{"compound": "CdZn3Te4", "space_group": "Amm2", "system": "+2.4% uniaxial deformation along [001]", "method": "PET-MAD-S 1.6 (machine-learned potential)", "volume [Å^3/atom]": 30}
{"compound": "Zn2SnGeO6", "space_group": "R3", "method": "SevenNet-l3i5 (machine-learned potential)", "remark": "without LO-TO splitting", "highest Γ-point phonon frequency [cm^-1]": 657}
{"compound": "Be3Cd4SeTe6", "space_group": "Cm", "method": "PET-MAD-S 1.6 (machine-learned potential)", "VRH shear modulus G [GPa]": 20.89, "isotropic Young's modulus in the Voigt–Reuss–Hill (VRH) scheme [GPa]": 54.32}
{"compound": "VPt2Se4Te2", "space_group": "P-3m1", "method": "PBE+D3(BJ)", "net spin moment [μ_B/atom]": 0.2}
{"compound": "zinc-blende GaAs", "space_group": "F-43m", "method": "GW (G0W0@PBE)", "calculated E_gap [eV]": 1.4, "measured": "band gap 1.4 eV (300 K)"}
{"compound": "MgZnO2", "space_group": "P3m1", "method": "GW (G0W0@LDA)", "calculated minimum direct band gap [eV]": 3.734, "measured": "MgZnO2 (alloy, P63mc): band gap 4.5 eV (film)"}
{"compound": "Sn6S", "space_group": "P-31c", "system": "-1% biaxial strain in the (0001) plane", "method": "rev-vdW-DF2", "unit-cell edge length a [Å]": 6.208, "lattice constant c [Å]": 10.91, "theoretical density [g cm⁻³]": 6.785, "mean distance to the closest neighbouring atom [Å]": 2.846, "minimum first-shell coordination distance d_min of S [Å]": 2.846, "longest S–neighbour distance in the first coordination sphere [Å]": 2.846}
{"compound": "HgSnSTe", "space_group": "P4/mmm", "system": "at p = 1.5 GPa", "method": "SevenNet-0 (machine-learned potential)", "volume [Å^3/atom]": 27}